compound & symmetry & expt. & method & remark & result \\
\hline
tetragonal Cs4BaSrCd2As4 & I-42m, no. 121 & - & PET-OMAD-S+D3(BJ) (machine-learned potential) & - & Voigt–Reuss–Hill shear modulus 10.60 GPa; VRH-averaged elastic modulus E 27.97 GPa; max. Γ phonon freq. (computed cell) 198.7 cm⁻¹; energy of mixing ΔE_mix (reference states: Cs2SrCdAs2 and Cs2BaCdAs2, both in space group P-4m2) 1.500 meV atom⁻¹; Poisson's ratio (Voigt–Reuss–Hill average) 0.319; longitudinal sound speed in the polycrystalline material 2.725 km/s \\
monoclinic Au-Ag-Ga-Sn compound Au4Ag4GaSn & C2, no. 5 & - & PET-MAD-S 1.6 (machine-learned potential) & - & Voigt–Reuss–Hill shear modulus 15.19 GPa; VRH-averaged elastic modulus E 43.14 GPa; max. Γ phonon freq. (computed cell) 152.6 cm⁻¹; energy of mixing ΔE_mix (reference states: Au2Ag2Ga and Au2Ag2Sn, both in space group C2/c) 5.181 meV atom⁻¹; Poisson's ratio (Voigt–Reuss–Hill average) 0.420; longitudinal sound speed in the polycrystalline material 2.917 km/s \\
orthorhombic Al7As5Sb2 & Imm2, no. 44 & - & SevenNet-l3i5+D3(BJ) (machine-learned potential) & - & Voigt–Reuss–Hill shear modulus 26.81 GPa; VRH-averaged elastic modulus E 70.66 GPa; Poisson's ratio (Voigt–Reuss–Hill average) 0.318; empirically estimated Vickers hardness 4.048 GPa \\
Co3RhNi4Cu6 & Pm & - & PET-OMat-S (machine-learned potential) & - & Voigt–Reuss–Hill shear modulus 72.78 GPa; VRH-averaged elastic modulus E 190.4 GPa; max. Γ phonon freq. (computed cell) 285.5 cm⁻¹; energy of mixing ΔE_mix (reference states: Co2Ni2Cu3 and Rh2Ni2Cu3, both in space group R-3m) 1.336 meV atom⁻¹; Poisson's ratio (Voigt–Reuss–Hill average) 0.308; longitudinal sound speed in the polycrystalline material 5.325 km/s \\
cubic Mg6GeO8 & Fm-3m, no. 225 & - & PBEsol & - & Voigt–Reuss–Hill shear modulus 106.4 GPa; VRH-averaged elastic modulus E 256.4 GPa; stiffness matrix element C11 262.0 GPa; stiffness matrix element C12 86.70 GPa; stiffness matrix element C44 121.1 GPa; Poisson's ratio (Voigt–Reuss–Hill average) 0.205 \\
orthorhombic Cu-Au compound Cu8Au & Immm, no. 71 & - & EAM (force field) & - & Voigt–Reuss–Hill shear modulus 26.75 GPa; VRH-averaged elastic modulus E 74.40 GPa; max. Γ phonon freq. (computed cell) 232.4 cm⁻¹; Poisson's ratio (Voigt–Reuss–Hill average) 0.391; longitudinal sound speed in the polycrystalline material 3.781 km/s; polycrystalline transverse sound velocity 1.602 km/s \\
monoclinic Na2ScSbSe4 & P2/m, no. 10 & - & PBEsol & - & Voigt–Reuss–Hill shear modulus 26.17 GPa; VRH-averaged elastic modulus E 65.22 GPa; Poisson's ratio (Voigt–Reuss–Hill average) 0.246; longitudinal sound speed in the polycrystalline material 4.119 km/s; polycrystalline transverse sound velocity 2.391 km/s; Debye temperature (elastic) 274.0 K \\
monoclinic La-Rh-In compound La2Rh2In3 & C2/m, no. 12 & - & MACE-MPA-0 (machine-learned potential) & - & Voigt–Reuss–Hill shear modulus 24.47 GPa; VRH-averaged elastic modulus E 65.86 GPa; Poisson's ratio (Voigt–Reuss–Hill average) 0.346; longitudinal sound speed in the polycrystalline material 3.544 km/s; polycrystalline transverse sound velocity 1.721 km/s; Debye temperature (elastic) 200.2 K \\
trigonal Cd3Hg3SeTe5 & P3m1, no. 156 & - & PET-OMat-S+D3(BJ) (machine-learned potential) & - & Voigt–Reuss–Hill shear modulus 11.76 GPa; VRH-averaged elastic modulus E 32.15 GPa; stiffness matrix element C11 56.03 GPa; stiffness matrix element C12 34.77 GPa; stiffness matrix element C13 28.37 GPa; stiffness matrix element C33 67.36 GPa \\
monoclinic Ta2Si3C5 & Cm, no. 8 & - & PET-OMat-S (machine-learned potential) & - & Voigt–Reuss–Hill shear modulus 75.97 GPa; VRH-averaged elastic modulus E 201.4 GPa; max. Γ phonon freq. (computed cell) 771.3 cm⁻¹; Poisson's ratio (Voigt–Reuss–Hill average) 0.326; longitudinal sound speed in the polycrystalline material 6.461 km/s; polycrystalline transverse sound velocity 3.284 km/s \\
trigonal Cs3F2Cl & P-3m1, no. 164 & - & SevenNet-l3i5 (machine-learned potential) & - & Voigt–Reuss–Hill shear modulus 7.02 GPa; VRH-averaged elastic modulus E 17.96 GPa; stiffness matrix element C11 20.51 GPa; stiffness matrix element C12 9.30 GPa; stiffness matrix element C13 9.57 GPa; stiffness matrix element C33 24.75 GPa \\
monoclinic tungsten phosphide (WP4) & C2/c, no. 15 & - & PET-MAD-S 1.6 (machine-learned potential) & - & Voigt–Reuss–Hill shear modulus 100.7 GPa; VRH-averaged elastic modulus E 243.7 GPa; Poisson's ratio (Voigt–Reuss–Hill average) 0.209; longitudinal sound speed in the polycrystalline material 6.611 km/s; polycrystalline transverse sound velocity 4.008 km/s; Debye temperature (elastic) 520.1 K \\
hexagonal yttrium zinc gallium germanide (Y3ZnGa3Ge2) & P-62m, no. 189 & - & PET-OMAD-S (machine-learned potential) & - & Voigt–Reuss–Hill shear modulus 32.29 GPa; VRH-averaged elastic modulus E 84.61 GPa; stiffness matrix element C11 103.1 GPa; stiffness matrix element C12 63.78 GPa; stiffness matrix element C13 48.08 GPa; stiffness matrix element C33 144.3 GPa \\
orthorhombic CdHg2STe2 & Cmc21, no. 36 & - & PBEsol & - & Voigt–Reuss–Hill shear modulus 14.24 GPa; VRH-averaged elastic modulus E 38.78 GPa; Poisson's ratio (Voigt–Reuss–Hill average) 0.361; longitudinal sound speed in the polycrystalline material 3.028 km/s; polycrystalline transverse sound velocity 1.410 km/s; Debye temperature (elastic) 150.6 K \\
tetragonal Y-Sc-Au-Ag compound YScAuAg & P4mm, no. 99 & - & PET-OMAD-S (machine-learned potential) & - & Voigt–Reuss–Hill shear modulus 32.40 GPa; VRH-averaged elastic modulus E 86.30 GPa; stiffness matrix element C11 113.3 GPa; stiffness matrix element C12 69.96 GPa; stiffness matrix element C13 70.53 GPa; stiffness matrix element C33 121.0 GPa \\
tetragonal Co-Pt compound Co4Pt & I4/m, no. 87 & - & PET-OMat-S (machine-learned potential) & - & Voigt–Reuss–Hill shear modulus 85.39 GPa; VRH-averaged elastic modulus E 215.1 GPa; stiffness matrix element C11 242.4 GPa; stiffness matrix element C12 88.86 GPa; stiffness matrix element C13 117.0 GPa; stiffness matrix element C33 210.4 GPa \\
monoclinic Ag2AlGaS2Te2 & C2, no. 5 & - & PET-OMat-S (machine-learned potential) & - & Voigt–Reuss–Hill shear modulus 15.15 GPa; VRH-averaged elastic modulus E 40.77 GPa; max. Γ phonon freq. (computed cell) 397.3 cm⁻¹; energy of mixing ΔE_mix (reference states: AgGaSTe and AgAlSTe, both in space group I212121) 0.495 meV atom⁻¹; Poisson's ratio (Voigt–Reuss–Hill average) 0.345; longitudinal sound speed in the polycrystalline material 3.595 km/s \\
tetragonal hafnium titanium silicide (Hf5TiSi4) & P4/m, no. 83 & - & PET-MAD-S 1.6 (machine-learned potential) & - & Voigt–Reuss–Hill shear modulus 94.50 GPa; VRH-averaged elastic modulus E 227.5 GPa; max. Γ phonon freq. (computed cell) 416.1 cm⁻¹; energy of mixing ΔE_mix (reference states: Hf3Si2 and Ti3Si2, both in space group P4/mbm) -4.202 meV atom⁻¹; Poisson's ratio (Voigt–Reuss–Hill average) 0.204; longitudinal sound speed in the polycrystalline material 5.046 km/s \\
CsRbK2Pt2Te4 & C2 & - & SOGGA11 & - & Voigt–Reuss–Hill shear modulus 5.86 GPa; VRH-averaged elastic modulus E 15.49 GPa; max. Γ phonon freq. (computed cell) 175.3 cm⁻¹; Poisson's ratio (Voigt–Reuss–Hill average) 0.322; longitudinal sound speed in the polycrystalline material 2.162 km/s; polycrystalline transverse sound velocity 1.107 km/s \\
rhombohedral KBiSeTe & R3m, no. 160 & - & PET-OMAD-S (machine-learned potential) & - & Voigt–Reuss–Hill shear modulus 17.20 GPa; VRH-averaged elastic modulus E 43.27 GPa; stiffness matrix element C11 55.59 GPa; stiffness matrix element C12 16.64 GPa; stiffness matrix element C13 19.29 GPa; stiffness matrix element C33 46.71 GPa \\
cubic scandium indium nitride (Sc6In2N) & Fm-3m, no. 225 & - & PET-MAD-S 1.6 (machine-learned potential) & - & Voigt–Reuss–Hill shear modulus 46.90 GPa; VRH-averaged elastic modulus E 116.4 GPa; stiffness matrix element C11 118.1 GPa; stiffness matrix element C12 53.10 GPa; stiffness matrix element C44 59.98 GPa; Poisson's ratio (Voigt–Reuss–Hill average) 0.241 \\
monoclinic La-Zn-Ga compound La2ZnGa2 & C2/m, no. 12 & - & SevenNet-0 (machine-learned potential) & - & Voigt–Reuss–Hill shear modulus 11.37 GPa; VRH-averaged elastic modulus E 31.64 GPa; Poisson's ratio (Voigt–Reuss–Hill average) 0.392; longitudinal sound speed in the polycrystalline material 3.187 km/s; polycrystalline transverse sound velocity 1.345 km/s; Debye temperature (elastic) 153.8 K \\
AgInSbS4 & Imma & - & PET-OMat-S (machine-learned potential) & - & Voigt–Reuss–Hill shear modulus 14.80 GPa; VRH-averaged elastic modulus E 40.92 GPa; Poisson's ratio (Voigt–Reuss–Hill average) 0.382; longitudinal sound speed in the polycrystalline material 4.055 km/s; polycrystalline transverse sound velocity 1.771 km/s; Debye temperature (elastic) 207.1 K \\
hexagonal Ta-Fe-Co compound Ta2Fe3Co & P63/mmc, no. 194 & - & EAM (force field) & - & Voigt–Reuss–Hill shear modulus 81.40 GPa; VRH-averaged elastic modulus E 216.6 GPa; stiffness matrix element C11 321.5 GPa; stiffness matrix element C12 149.8 GPa; stiffness matrix element C13 158.2 GPa; stiffness matrix element C33 342.6 GPa \\
tetragonal Hf-Zr-Ga compound HfZr2Ga2 & P4/mbm, no. 127 & - & HSE06 & - & Voigt–Reuss–Hill shear modulus 76.99 GPa; VRH-averaged elastic modulus E 190.7 GPa; stiffness matrix element C11 215.0 GPa; stiffness matrix element C12 73.94 GPa; stiffness matrix element C13 89.69 GPa; stiffness matrix element C33 161.2 GPa \\
rhombohedral CsBiSTe & R3m, no. 160 & - & HSE06 & - & Voigt–Reuss–Hill shear modulus 16.58 GPa; VRH-averaged elastic modulus E 42.29 GPa; stiffness matrix element C11 54.50 GPa; stiffness matrix element C12 18.72 GPa; stiffness matrix element C13 19.97 GPa; stiffness matrix element C33 55.90 GPa \\
stannite Cu2HgGeTe4 & - & - & PET-OMat-S (machine-learned potential) & - & Voigt–Reuss–Hill shear modulus 18.43 GPa; VRH-averaged elastic modulus E 48.73 GPa; stiffness matrix element C11 61.70 GPa; stiffness matrix element C12 39.07 GPa; stiffness matrix element C13 37.89 GPa; stiffness matrix element C33 58.10 GPa \\
monoclinic Mg2Cd3STe4 & Cm, no. 8 & - & PBEsol & - & Voigt–Reuss–Hill shear modulus 13.70 GPa; VRH-averaged elastic modulus E 37.03 GPa; Poisson's ratio (Voigt–Reuss–Hill average) 0.352; longitudinal sound speed in the polycrystalline material 3.497 km/s; polycrystalline transverse sound velocity 1.672 km/s \\
tetragonal Au-Cu compound AuCu4 & I4/m, no. 87 & - & EAM (force field) & - & Voigt–Reuss–Hill shear modulus 49.11 GPa; VRH-averaged elastic modulus E 136.2 GPa; stiffness matrix element C11 251.1 GPa; stiffness matrix element C12 159.1 GPa; stiffness matrix element C13 186.5 GPa; stiffness matrix element C33 233.7 GPa \\
orthorhombic iridium germanide (IrGe4) & Ccce, no. 68 & IrGe4 (P3121): Debye temperature = 357.8 K (calorimetric, low-temperature specific heat) & PET-MAD-S 1.6 (machine-learned potential) & doubtful: it relaxed to a cell whose proportions differ from the given one's by over 8% & Voigt–Reuss–Hill shear modulus 45.55 GPa; VRH-averaged elastic modulus E 119.6 GPa; Poisson's ratio (Voigt–Reuss–Hill average) 0.313; longitudinal sound speed in the polycrystalline material 4.249 km/s; polycrystalline transverse sound velocity 2.219 km/s; Debye temperature (elastic) 285.6 K \\
Li3MoO3F3 & R3 & - & CHGNet 0.3.0 (machine-learned potential) & - & Voigt–Reuss–Hill shear modulus 20.37 GPa; VRH-averaged elastic modulus E 53.47 GPa; stiffness matrix element C11 85.34 GPa; stiffness matrix element C12 34.77 GPa; stiffness matrix element C13 25.95 GPa; stiffness matrix element C33 84.29 GPa \\
orthorhombic Ta3C2N & Ama2, no. 40 & - & PET-MAD-S 1.6 (machine-learned potential) & - & Voigt–Reuss–Hill shear modulus 147.6 GPa; VRH-averaged elastic modulus E 378.0 GPa; max. Γ phonon freq. (computed cell) 763.6 cm⁻¹; energy of mixing ΔE_mix (reference states: TaN and TaC, both in space group P-62m) -27.21 meV atom⁻¹; Poisson's ratio (Voigt–Reuss–Hill average) 0.280; longitudinal sound speed in the polycrystalline material 5.995 km/s \\